GeSe (space group P63mc); HSE06; calculated Eg (direct) 1.874 eV [experiment: GeSe (Pnma): smallest direct gap = 1.15 eV (single crystal, room-temperature absorption)]